* TeZn (No. 216): PBEsol+D3(BJ) (remark: without LO-TO splitting) highest zone-center phonon 198 cm-1 [observed: highest zone-centre phonon = 177 cm⁻¹ (zinc blende, single crystal, 300 K, off-resonance Raman)]
* B2 WMo (Pm-3m), -3% uniaxial strain along [111]: PET-OMAD-S (machine-learned potential) lowest optical phonon at the zone centre (negative if imaginary) 180.7 cm⁻¹
* MnNi2Pd (No. 160): r²SCAN (remark: not the ground state) magnetic moment 1.36 μB/atom
* Fe9Ga2Al (I4/mmm): WC magnetic moment 1.56 μB/atom